Calculated properties

* rhombohedral Ga₃Al₂P₂Sb₃ (space group R3m, rhombohedral): PBEsol volume 25.1 Å³/atom
* orthorhombic IrGa₂ (space group Immm, orthorhombic): rev-vdW-DF2 volume 14.5 Å³/atom [measured: IrGa2 (Cmcm): volume = 15.32 Å³/atom (diffraction)]
* monoclinic MgPb₄Se₅ (space group C2/m, monoclinic): PBEsol volume 26.8 Å³/atom
* L12 Ni₃Pd: r2SCAN volume 11.7 Å³/atom
* tetragonal NiCo₂Al₃ (space group P4/mmm, tetragonal): HSE06 volume 11.3 Å³/atom
* orthorhombic HfNbN (space group Cmmm, orthorhombic): HSE06 volume 14.4 Å³/atom
* hexagonal Zr₄GaC₂S (space group P6̄m2, hexagonal): HSE06 volume 16.1 Å³/atom
* BaCa4Cd (space group P4/mmm), -3% biaxial strain in the (001) plane: PBEsol volume 37.7 Å³/atom
* trigonal Mg₂HgZnS₄ (space group P3m1, trigonal): PBEsol+D3(BJ) volume 21.7 Å³/atom
* Ta2Si3C4Ge (space group I-4m2): MACE-MPA-0 (machine-learned potential) volume 13.4 Å³/atom
* trigonal NaGeO₆I (space group P312, trigonal): MS0 volume 12.5 Å³/atom
* tetragonal AuPd₂Sn (space group P4/mmm, tetragonal): LDA volume 16.1 Å³/atom
* CdZnSe2 (space group Pmc21): r2SCAN volume 25.6 Å³/atom
* monoclinic KHfO₃ (space group C2/m, monoclinic): r2SCAN-L volume 14.1 Å³/atom
* tetragonal ScTiPd₂ (space group P4/mmm, tetragonal): PBEsol volume 16.4 Å³/atom
* tetragonal YZrZnCd (space group I4/mmm, tetragonal): vdW-DF volume 23.0 Å³/atom
* tetragonal ScBiS (space group P4/nmm, tetragonal): PBEsol volume 22.9 Å³/atom
* cubic SnNiSb (space group F4̄3m, cubic): PBEsol volume 20.5 Å³/atom
* orthorhombic Cu₂GeSTe₂ (space group Imm2, orthorhombic), +1.5% uniaxial deformation along [001]: HSE06 volume 24.1 Å³/atom
* monoclinic ZrTe₂ (space group C2/m, monoclinic): PET-OMAD-S (machine-learned potential) volume 29.0 Å³/atom
* Ba2Al3Sn (space group Pmm2): PET-OMat-S (machine-learned potential) volume 32.3 Å³/atom
* rhombohedral Ti₂NP (space group R3m, rhombohedral): HSE12 volume 11.8 Å³/atom
* rhombohedral Pd₃Se₂ (space group R32, rhombohedral): TM volume 18.4 Å³/atom
* cubic BaGaH₅ (space group F4̄3m, cubic): Hartree-Fock volume 14.4 Å³/atom